Sn2PdAu [P-3m1, #164] by PET-OMAD-S (machine-learned potential) (remark: without LO-TO splitting) → ω_max(Γ) 192 cm⁻¹
CaHBr [P4/nmm], -1% biaxial strain in the (001) plane by r2SCAN+D3(BJ) (remark: without LO-TO splitting) → ω_max(Γ) 1063 cm⁻¹
L10 GaMn, at 9 GPa by DFT-LDA (remark: without LO-TO splitting) → ω_max(Γ) 312 cm⁻¹
SnLi2 [Fm-3m, #225] by DFT (PBEsol) (remark: without LO-TO splitting) → ω_max(Γ) 286 cm⁻¹
rosiaite (PbSb2O6), at 6 GPa by DFT (PBE) (remark: without LO-TO splitting) → ω_max(Γ) 647 cm⁻¹
GaSiN2 [P63/mmc] by PET-OMat-S (machine-learned potential) (remark: without LO-TO splitting) → ω_max(Γ) 1073 cm⁻¹
ThAu2 [P6/mmm], at 6 GPa by r2SCAN meta-GGA (remark: without LO-TO splitting) → ω_max(Γ) 154 cm⁻¹
otavite (CdCO3) [R-3c] by MACE-MPA-0 (machine-learned potential) (remark: without LO-TO splitting) → ω_max(Γ) 1350 cm⁻¹ [measured: highest zone-centre phonon = 1393 cm⁻¹ (powder, Raman at ambient conditions)]
Cs2LiLaF6 [Fm-3m] by r2SCAN meta-GGA (remark: without LO-TO splitting) → ω_max(Γ) 439 cm⁻¹
ZnCu2Ga [P4/mmm, #123], on the lattice of NiCu2Zn by SevenNet-l3i5 (machine-learned potential) (remark: without LO-TO splitting) → ω_max(Γ) 262 cm⁻¹
dhcp Al, +2% biaxial strain in the (0001) plane by EAM (force field) (remark: without LO-TO splitting) → ω_max(Γ) 315 cm⁻¹
CdO [P4/nmm, #129] by DFT-LDA (remark: without LO-TO splitting) → ω_max(Γ) 449 cm⁻¹ [measured: CdO (rocksalt, Fm-3m): highest zone-centre phonon = 262 cm⁻¹ (infrared measurements)]